First-principles data

* LuIn3 (Pm-3m): GGA-PBEsol computed band gap 0.00 eV [lab value: band gap 0 eV (a metal, no gap)]
* NbHfPt2Te8 (C2/m): HSEsol computed band gap 0.00 eV